With r2SCAN, we obtain for Y₂Ni₄GeP₃ (space group P4mm, No. 99) a volume of 14.4 Å³/atom.
Calculations on Cr₂VO₆ (space group P4₂/mnm, No. 136) with r2SCAN yield a volume of 9.6 Å³/atom.
With r2SCAN, we obtain for Mg₂RhCu₃ (space group R-3m, No. 166) a volume of 14.4 Å³/atom.
Calculations on MgMo₂O₄ (space group Fd-3m, No. 227) with r2SCAN+U yield a volume of 12.1 Å³/atom.
Calculations on BaCd (space group Cmcm, No. 63) (no spin) with r2SCAN yield a volume of 40.2 Å³/atom.
With r2SCAN, we obtain for LiCuGe (space group P-6m2, No. 187) a volume of 14.2 Å³/atom.
Calculations on Zr₃Ti₂Si₃ (space group P6₃/mcm, No. 193) with r2SCAN yield a volume of 17.5 Å³/atom.
Calculations on Zr₂B (space group R-3m, No. 166) with r2SCAN yield a volume of 18.8 Å³/atom.
With r2SCAN+rVV10, we obtain for ordered Mg₀.₅Zn₀.₅Se (space group P-4m2, No. 115) a volume of 24.2 Å³/atom.
With r2SCAN, we obtain for La₂C₂Te (space group C2/c, No. 15) a volume of 24.0 Å³/atom.
With r2SCAN, we obtain for TaCuGa₂ (space group P4/mmm, No. 123) a volume of 14.6 Å³/atom.
Calculations on Ca2PbSnTe4 (space group I-4m2) with HSE06 yield a volume of 33.1 Å³/atom.
Calculations on iron(II) oxide (space group C2/c, No. 15) with HSE06 yield a volume of 10.2 Å³/atom. When FeO (R-3m) is measured, the volume is 10.07 Å³/atom (8 K, diffraction).
Calculations on HfZr₂Rh₃ (space group P-3m1, No. 164) with PBEsol yield a volume of 17.1 Å³/atom.
Calculations on Zr₂Ta₃Ge₄ (space group P2₁/c, No. 14) with r2SCAN yield a volume of 17.4 Å³/atom.
Calculations on lithium oxychloride (space group P6₃/mmc, No. 194) with r2SCAN yield a volume of 14.5 Å³/atom.
Calculations on Li₂Cu₅Si₄O₁₄ (space group P-1, No. 2) with r2SCAN+U yield a volume of 10.8 Å³/atom. In the lab, it shows a volume of 10.82 Å³/atom (diffraction).
With r2SCAN+U, we obtain for orthorhombic bixbyite manganese sesquioxide a volume of 10.6 Å³/atom. Measurements on it find a volume of 10.44 Å³/atom (diffraction).
Calculations on Sr3Ni2O5 (space group Immm) with r2SCAN+U yield a volume of 13.6 Å³/atom.
Calculations on Cu₃AsS₄ (space group I-42m, No. 121) with HSE06 yield a volume of 18.5 Å³/atom. Measurements on Cu3AsS4 (Pmn21) find a volume of 18.46 Å³/atom (diffraction).
Calculations on CsCrV₂O₇ (space group P2/c, No. 13) with r2SCAN+U yield a volume of 13.3 Å³/atom.
Calculations on CuZn₂GaTe₄ (space group I-4, No. 82) with r2SCAN yield a volume of 27.9 Å³/atom.
Calculations on Sc₃S₄ (space group I4/mmm, No. 139) with r2SCAN yield a volume of 19.7 Å³/atom.
With r2SCAN, we obtain for GdNi₂P₂ (space group I4/mmm, No. 139) a volume of 14.1 Å³/atom.
Calculations on TaWSi (space group Pnma, No. 62) with r2SCAN yield a volume of 15.4 Å³/atom.
Calculations on Ti₄CuBi₂ (space group I4/mcm, No. 140) with r2SCAN yield a volume of 19.9 Å³/atom.
Calculations on SrPr2Si2S8 (space group Cc) with r2SCAN yield a volume of 24.6 Å³/atom.
With r2SCAN, we obtain for alpha-zirconium (space group P6₃/mmc, No. 194) (no spin) a volume of 23.5 Å³/atom. When Zr (P63/mmc) is measured, the volume is 23.28 Å³/atom (diffraction).
Calculations on Li2Mn(CO3)(PO4) (space group P-1) with r2SCAN+U yield a volume of 10.9 Å³/atom.
Calculations on FeNiSi (space group Pnma, No. 62) with r2SCAN yield a volume of 11.1 Å³/atom.
Calculations on HfSe (space group P-6m2, No. 187) with r2SCAN+rVV10 yield a volume of 19.1 Å³/atom.
With r2SCAN+rVV10, we obtain for ordered Sb₂Se₂.₆₂₅S₀.₃₇₅ (space group P-1, No. 2) a volume of 27.6 Å³/atom.